Calculated properties

compound, space group, case, measured, theory, remark, result
monoclinic Y6ScInN8, "C2/m, no. 12", -, -, DFT-LDA, -, orientationally averaged effective hole mass (harmonic average) 0.527 m₀
W2Se3S, -, 2D form, -, r2SCAN meta-GGA, -, minimum optical phonon frequency ω_min at the Γ point (imaginary modes negative) 104.6 cm⁻¹
Fe3Co2Ni, Cmmm, +3% uniaxial strain along [100], -, DFT (PBEsol), -, distance from iron to the furthest atom in its first coordination sphere 2.899 Å; mean ε_trans -1.150 %
monoclinic CoNi3Si8, "C2/m, no. 12", -, -, DFT (PBE), -, mean density of states in a window of roughly ±0.4 eV centred on E_F 0.194 states/eV per atom
2H-InAs, -, -, "InAs (P63mc): highest zone-centre phonon 217.2 cm⁻¹ (nanostructure, 78 K, Raman scattering)", GFN1-xTB (tight binding), without LO-TO splitting, highest optical phonon frequency at Γ 232 cm⁻¹
ZnO, -, +1.8% shear strain between [0001] and [11-20], unstrained ZnO (P63mc): static permittivity 8.5 (300 K), DFT (PBE), doubtful, static ε_r 11
LuPt5, P6/mmm, -, -, PET-OMat-S (machine-learned potential), -, compression modulus 186 GPa
hexagonal Zr4ZnPbC2, "P-6m2, no. 187", -, -, MACE-MPA-0 (machine-learned potential), -, compression modulus 109 GPa
rhombohedral Sc2SnHfO6, "R-3, no. 148", at 3 GPa, -, PET-OMAD-S+D3(BJ) (machine-learned potential), -, volume 13 Å³ per atom
hexagonal Ca3Co13B2, "P6/mmm, no. 191", -, -, DFT (PBE), -, net magnetization 0.9 μB per atom
trigonal InGaPSb, "P3m1, no. 156", +1.6% biaxial strain in the (0001) plane, -, DFT (PBE), -, a-axis lattice constant 4.342 Å; cell parameter along the c axis 7.116 Å; density ρ 4.821 g/cm3; avg. NN distance r_NN 2.611 Å; minimum distance from P to its nearest neighbors 2.579 Å; distance from phosphorus to the furthest atom in its first coordination sphere 2.587 Å
InGaAlAs3, P3m1, -, -, DFT (PBEsol), -, G_VRH 35.06 GPa; Young's modulus (Voigt–Reuss–Hill average) 89.05 GPa; elastic modulus C11 116.2 GPa; elastic modulus C12 40.17 GPa; elastic modulus C13 34.72 GPa
LaYAl2O6, Imm2, -, -, DFT-LDA, -, calculated minimum direct energy gap 4.070 eV
orthorhombic NbNBr, "Pmn21, no. 31", +1% uniaxial strain along [100], -, r2SCAN meta-GGA, -, calculated E_g 0.0 eV
monoclinic Mo4Se5Te3, "Pm, no. 6", -1.5% biaxial strain in the (001) plane, -, r2SCAN+D3(BJ)-ATM, -, minimum optical phonon frequency ω_min at the Γ point (imaginary modes negative) 22.25 cm⁻¹
monoclinic Pb2Bi2Te5, "Cm, no. 8", -, Pb2Bi2Te5 (P-3m1): formation enthalpy -225 kJ/mol, DFT (PBEsol), -, E_form -0.2 eV per atom